First-principles data

LiCuGa2Se4 (space group I-42m, no. 121) by HSE06 -> volume per atom 22.5 Å3/atom
V5Pd (space group Cmmm), -2.25% uniaxial strain along [001] by r2SCAN -> volume per atom 13.3 Å3/atom
BaCdIn3 (space group I-4m2, no. 119), uniaxial [100] strain of +2% by PET-MAD-S 1.6 (machine-learned potential) -> volume per atom 29.6 Å3/atom
LiLa2AuO2Te2 (space group P-4m2, no. 115), under biaxial strain of +1.5% in the (001) plane by r2SCAN -> volume per atom 22.0 Å3/atom
ordered Hf0.5Ti0.5Au (space group P4mm, no. 99), at 10 GPa by PET-OMat-S (machine-learned potential) -> volume per atom 17.2 Å3/atom
Sc2InGaN4 (space group C2/m, no. 12) by HISS -> volume per atom 11.0 Å3/atom
stannite Cu2ZnSiTe4 (space group I-42m) by r2SCAN -> volume per atom 26.6 Å3/atom
Cd3Hg2Zn2Te7 (space group R3m, no. 160) by Stillinger-Weber (force field) -> volume per atom 32.1 Å3/atom
B4N2AsP (space group Pm, no. 6), at 4.5 GPa by HSE12s -> volume per atom 8.7 Å3/atom
Ag6P2O6SeS (space group R3, no. 146) by PBEsol -> volume per atom 16.6 Å3/atom
In8NP7 (space group P-4m2) by PET-OMat-S (machine-learned potential) -> volume per atom 24.9 Å3/atom
Ag2CuAl (space group Imm2, no. 44) by r2SCAN -> volume per atom 15.1 Å3/atom
ZrGeO4 (space group Cmmm, no. 65) by LDA -> volume per atom 10.8 Å3/atom; vs observed: ZrGeO4 (I41/a): volume = 10.41 Å³/atom (diffraction)
Cd3Zn4S7 (space group R3m) by r2SCAN -> volume per atom 22.0 Å3/atom
Sr4NiPtZn2N2 (space group I4/mmm, no. 139) by HSE06 -> volume per atom 21.9 Å3/atom
PdCd2 (space group P-3m1, no. 164) by r2SCAN -> volume per atom 18.7 Å3/atom
Pb2HgZnTe4 (space group Pmm2) by LDA (remark: doubtful: it relaxed to a cell whose proportions differ from the given one's by over 8%) -> volume per atom 35.0 Å3/atom
Al3GaAs2Sb2 (space group C2, no. 5) by r2SCAN -> volume per atom 25.9 Å3/atom
Ir5Ni (space group P4/mmm), +1% biaxial strain in the (110) plane by HSE12 -> volume per atom 13.5 Å3/atom
CuAgMnSnSe4 (space group I-4, no. 82) by r2SCAN -> volume per atom 25.3 Å3/atom
K2InLiTeSe (space group I212121) by r2SCAN -> volume per atom 32.0 Å3/atom
RbAg2AuS2 (space group C2/m) by BLYP -> volume per atom 31.1 Å3/atom
Ta2VFe2Co (space group C2/m, no. 12) by r2SCAN (remark: doubtful) -> volume per atom 13.6 Å3/atom
MgCd3S3Se (space group P3m1, no. 156), under biaxial strain of +2.4% in the (0001) plane by PBEsol -> volume per atom 25.6 Å3/atom